- Te-I, under biaxial strain of -1.5% in the (0001) plane: vdW-DF2 (remark: doubtful: it relaxed to a cell whose proportions differ from the given one's by over 8%) cell volume per atom 40.3 Å3/atom; vs experiment: unstrained Te (P3121): volume = 33.99 Å³/atom (diffraction)
- tetragonal BaMnSb2 (No. 139), ε_[110] = -1.5%, uniaxial: SevenNet-0 (machine-learned potential) cell volume per atom 30.9 Å3/atom; vs experiment: unstrained BaMnSb2 (I4/mmm): volume = 31.22 Å³/atom (diffraction)
- Hf3Zr2N5 (C2/m), -3% uniaxial strain along [100]: PET-MAD-S 1.6 (machine-learned potential) cell volume per atom 11.7 Å3/atom
- monoclinic BrPRu2S2 (No. 4), under biaxial strain of +0.75% in the (001) plane: PET-MAD-S 1.6 (machine-learned potential) cell volume per atom 16.6 Å3/atom
- tetragonal CSi (No. 119), under biaxial strain of -2% in the (001) plane: GFN1-xTB (tight binding) cell volume per atom 11.3 Å3/atom; vs experiment: unstrained CSi (27-layer polytype, R3m): volume = 10.34 Å³/atom (diffraction)
- orthorhombic tridymite (O2Si) (No. 20): Tersoff (force field) cell volume per atom 15.7 Å3/atom; vs experiment: volume = 15.08 Å³/atom (diffraction)
- tetragonal ordered InP0.4Sb0.6 (No. 119): LAK cell volume per atom 32.9 Å3/atom
- L21 AlFe2Nb, under biaxial strain of -1.5% in the (001) plane: PET-OMat-S (machine-learned potential) cell volume per atom 12.7 Å3/atom
- alpha-Al: PBEsol+D3(BJ) cell volume per atom 15.6 Å3/atom; vs experiment: volume = 16.60 Å³/atom (diffraction)
- PtF2 (P42/mnm): DFT (PBE) (remark: doubtful: it relaxed to a cell whose proportions differ from the given one's by over 8%) cell volume per atom 14.6 Å3/atom
- tetragonal HfPPtSi (No. 129): MACE-MPA-0 (machine-learned potential) cell volume per atom 16.2 Å3/atom
- Sr2HfMnO6 (P4/mmm): DFT (PBEsol) (remark: not the ground state) cell volume per atom 12.4 Å3/atom
- Ga2NAs (P-4m2): DFT (PBEsol) cell volume per atom 16.4 Å3/atom
- orthorhombic ordered Mg0.25Cd0.25Zn0.5O (No. 38), under biaxial strain of -1.2% in the (001) plane: MACE-MPA-0+D3(BJ) (machine-learned potential) cell volume per atom 13.6 Å3/atom
- rhombohedral ordered In0.75Ga0.25As (No. 160): PET-MAD-S 1.6 (machine-learned potential) cell volume per atom 27.0 Å3/atom
- tetragonal ordered Cd0.2Hg0.8S (No. 119), ε_[110] = +3%, uniaxial: DFT (LDA) cell volume per atom 24.8 Å3/atom
- Sn2GeSi (R3m), at 1.5 GPa: DFT (r2SCAN) cell volume per atom 27.3 Å3/atom
- cubic As3In4N (No. 215): DFT (PBE) cell volume per atom 25.6 Å3/atom
- fluorite-type CoSi2 (Fm-3m): DFT (PBE) cell volume per atom 13.0 Å3/atom; vs experiment: volume = 12.87 Å³/atom (diffraction)
- tetragonal ordered Cd0.25Hg0.75Se0.25Te0.75 (No. 123): PW91 cell volume per atom 27.6 Å3/atom
- TiCoSi (P-62m), -1.5% biaxial strain in the (0001) plane: DFT (PBEsol) cell volume per atom 12.4 Å3/atom
- Co4GeSi (Pmn21): DFT (PBEsol) cell volume per atom 10.6 Å3/atom
- Ge4S2SeTe (Pm), Pm order with 44% unlike pairs: rev-vdW-DF2 cell volume per atom 23.6 Å3/atom
- Co3Ni4Cu (P4mm), -2% uniaxial strain along [100]: EAM (force field) cell volume per atom 11.0 Å3/atom
- cubic CMg3Te (No. 221), under biaxial strain of -0.8% in the (001) plane: PET-OMat-S (machine-learned potential) cell volume per atom 18.0 Å3/atom
- tetragonal ordered Cd0.5Hg0.5I2 (No. 115), under biaxial strain of -0.75% in the (001) plane: PBE+D3 cell volume per atom 41.7 Å3/atom
- rhombohedral GaN2Y (No. 166): DFT (PBE) cell volume per atom 12.2 Å3/atom
- CdI2-type Se2Sn: rev-vdW-DF2 cell volume per atom 26.3 Å3/atom; vs experiment: volume = 25.73 Å³/atom (diffraction)
- hexagonal NiRu2 (No. 194): DFT (PBEsol) cell volume per atom 12.5 Å3/atom
- Mo3TiN4 (R-3m): DFT (LDA) cell volume per atom 9.6 Å3/atom
- rhombohedral BaO3Ti: DFT (PBE) cell volume per atom 13.5 Å3/atom; vs experiment: volume = 12.84 Å³/atom (diffraction)
- rhombohedral C2GePb2 (No. 160), under 6 GPa: rVV10 cell volume per atom 20.2 Å3/atom